First-principles data

| crystal | space group | experiment | theory | volume [A^3/atom] |
|---|---|---|---|---|
| CsBiGeS4 | P2_1/c | volume 28.72 Å³/atom (153 K, diffraction) | r2SCAN+D3 | 28.5 |
| paramelaconite (Cu4O3) | - | volume 12.09 Å³/atom (diffraction) | PBE | 12.3 |
| Ba2B6O9(OH)4 | P21 | volume 9.86 Å³/atom (296 K, diffraction) | HSEsol | 9.7 |
| CdCl2-type nickelous iodide | - | - | PBE | 32.6 |
| MnGeAs2 | I-42d | - | vdW-DF2 | 25.9 |
| orthorhombic gadolinium orthoaluminate | - | volume 10.38 Å³/atom (295 K, diffraction) | AM05 | 10.3 |
| rutile magnesium difluoride | P4_2/mnm | volume 10.73 Å³/atom (diffraction) | r2SCAN+D4 | 10.8 |
| cubic Laves phase cerium dialuminide | - | volume 21.74 Å³/atom (diffraction) | revPBE+D3 | 19.8 |